Simulation summary

We ran r²SCAN on V₃Re [Fm-3m] and found that its volume is 13.4 Å³ per atom.
As measured, InNbO4 (P2/c) has a volume of 11.96 Å³/atom (diffraction). When wolframite InNbO₄ is calculated with r²SCAN, the volume is 12.1 Å³ per atom.
When Al₂(CN₂)₃ [R-3c] is calculated with r²SCAN, the volume is 10.6 Å³ per atom.
When Nb₄FeSi [P4/mcc] is calculated with r²SCAN, the volume is 16.2 Å³ per atom.
As measured, NaAsS2 (P21/c) has a volume of 23.00 Å³/atom (diffraction). When NaAsS2 [P21/c] is calculated with r²SCAN+rVV10, the volume is 22.7 Å³ per atom.
We ran r²SCAN+rVV10 on orthorhombic Ca2Si [Pnma] and found that its volume is 27.2 Å³ per atom.
When Mg₃AsN [I4/mcm] (spin polarization neglected) is calculated with r²SCAN+rVV10, the volume is 14.8 Å³ per atom.
When HoRh2P2 [P4/nmm] is calculated with r²SCAN, the volume is 15.8 Å³ per atom.
We ran r²SCAN on YIn(PO₄)₂ [I-4m2] and found that its volume is 11.5 Å³ per atom.
We ran r²SCAN+rVV10 on Sr4BiAsO [I4mm] and found that its volume is 29.5 Å³ per atom.
We ran r²SCAN on DyPt₄In₄ [P6₃/mmc] and found that its volume is 20.1 Å³ per atom.
We ran r²SCAN+rVV10 on GdHI₂ [P6₃/mmc] and found that its volume is 27.2 Å³ per atom.